Calculated properties

With PET-OMAD-S (machine-learned potential), we obtain for InSbS4 (space group C2/m) a volume of 22.9 Å³/atom. With PBEsol, we obtain for Sc2GeTe (space group #166) a volume of 22.4 Å³/atom. Calculations on Mg3HgTe4 (space group P-43m) with r2SCAN yield a volume of 34.1 Å³/atom. With HSE06, we obtain for iron thiogallate (space group #111) (remark: not the ground state) a volume of 21.4 Å³/atom. As measured, FeGa2S4 (P-3m1) has a volume of 19.91 Å³/atom (diffraction).